Computed values

Crystal	Symmetry	System	Functional	Remark	Result	observed
BaMnZnF6	P312	-	M05-2X	-	largest atomic spin magnetic moment 4.633 Bohr magnetons	-
tetragonal GdOCl	P4/nmm	-	PBEsol+SOC	-	largest atomic spin magnetic moment 6.720 Bohr magnetons; maximum absolute m<sub>orb</sub> over all atomic sites 0.017 Bohr magnetons	-
PbSc2RuO6	R3	-	hybrid DFT (HSE06)	-	largest atomic spin magnetic moment 1.332 Bohr magnetons	-
WCrO4	Immm	-	MGGAC	-	largest atomic spin magnetic moment 2.780 Bohr magnetons	-
MgMnO<sub>3</sub> ilmenite	-	-	AM05+SOC	not the ground state	largest atomic spin magnetic moment 2.759 Bohr magnetons; maximum absolute m<sub>orb</sub> over all atomic sites 0.020 Bohr magnetons	ordered moment 2.527 μB (for Mn, 3 K, powder neutron diffraction)
orthorhombic CuSiO<sub>3</sub>	Pmma	-3% uniaxial strain along [010]	PBEsol+SOC	not the ground state	largest atomic spin magnetic moment 0.631 Bohr magnetons; maximum absolute m<sub>orb</sub> over all atomic sites 0.062 Bohr magnetons	-
orthorhombic BaCuO<sub>2</sub>	Cmcm	-	mBEEF	-	largest atomic spin magnetic moment 0.539 Bohr magnetons	-
monoclinic NiAlF<sub>6</sub>	C2/m	-	DFT (r2SCAN)	-	largest atomic spin magnetic moment 0.921 Bohr magnetons	-
rhombohedral AlFeB<sub>2</sub>O<sub>6</sub>	R-3	-	DFT-LDA	not the ground state	largest atomic spin magnetic moment 4.200 Bohr magnetons	-
hexagonal TlCoCl<sub>3</sub>	P6<sub>3</sub>/mmc	-2.4% biaxial strain in the (10-10) plane, other dimensions held	DFT (r2SCAN)	-	largest atomic spin magnetic moment 2.595 Bohr magnetons	-
cubic V<sub>4</sub>SiS<sub>8</sub>	F-43m	-	hybrid DFT (HSE06)	-	largest atomic spin magnetic moment 1.120 Bohr magnetons	-
AlB2-type MnB<sub>2</sub>	-	+2.25% shear strain between [0001] and [11-20]	DFT (r2SCAN)	doubtful: the result may have an error that comes from the set-up or the analysis	largest atomic spin magnetic moment 2.984 Bohr magnetons	unstrained MnB2 (P6/mmm): ordered moment 2.6 μB (for Mn, 77 K)
PbRuTeO6	P312	+2% biaxial strain in the (0001) plane	HISS	-	largest atomic spin magnetic moment 1.398 Bohr magnetons; E<sub>strain</sub> 11.04 meV/atom; mean in-plane normal stress in the tension-positive convention 6.238 GPa	-
double perovskite Ba<sub>2</sub>HoSbO<sub>6</sub>	-	-1.5% biaxial strain in the (001) plane	DFT (PBEsol)	not the ground state	largest atomic spin magnetic moment 3.854 Bohr magnetons; mean in-plane normal stress in the tension-positive convention -5.538 GPa	-
CsAg2CeCl6	No. 146	-	MGGAC	-	largest atomic spin magnetic moment 1.041 Bohr magnetons	-
Fr2MnI2Cl4	I4/mmm	+0.5% biaxial strain in the (001) plane	r2SCAN+rVV10	-	largest atomic spin magnetic moment 3.489 Bohr magnetons; E<sub>strain</sub> 0.213 meV/atom; mean in-plane normal stress in the tension-positive convention 0.207 GPa	-
monoclinic OsAlO<sub>4</sub>	P2<sub>1</sub>/c	-	HSEsol	-	largest atomic spin magnetic moment 0.555 Bohr magnetons	-
trigonal LaMnAsO<sub>6</sub>	P312	on the lattice of LaMnSbO6	hybrid DFT (HSE06)	-	largest atomic spin magnetic moment 2.844 Bohr magnetons	-
orthorhombic Hf<sub>2</sub>SnVO<sub>8</sub>	Cmm2	-	revPBE0	-	largest atomic spin magnetic moment 0.881 Bohr magnetons	-
monoclinic Cu<sub>3</sub>NCl<sub>2</sub>I	Pm	-	hybrid DFT (HSE06)	-	largest atomic spin magnetic moment 0.548 Bohr magnetons	-
trigonal SrCuO<sub>6</sub>I	P312	+1.5% uniaxial strain along [1-100]	optB88-vdW+U	-	largest atomic spin magnetic moment 0.895 Bohr magnetons	-
rhombohedral GeVTe<sub>3</sub>	R-3	-	r2SCAN+rVV10	-	largest atomic spin magnetic moment 2.095 Bohr magnetons	-
orthorhombic Sc<sub>3</sub>VO<sub>4</sub>Br<sub>4</sub>	Fmm2	at 6 GPa	rev-vdW-DF2+U	-	largest atomic spin magnetic moment 1.901 Bohr magnetons	-
RbCrSe2	R3m	-	hybrid DFT (HSE06)	-	largest atomic spin magnetic moment 3.221 Bohr magnetons	-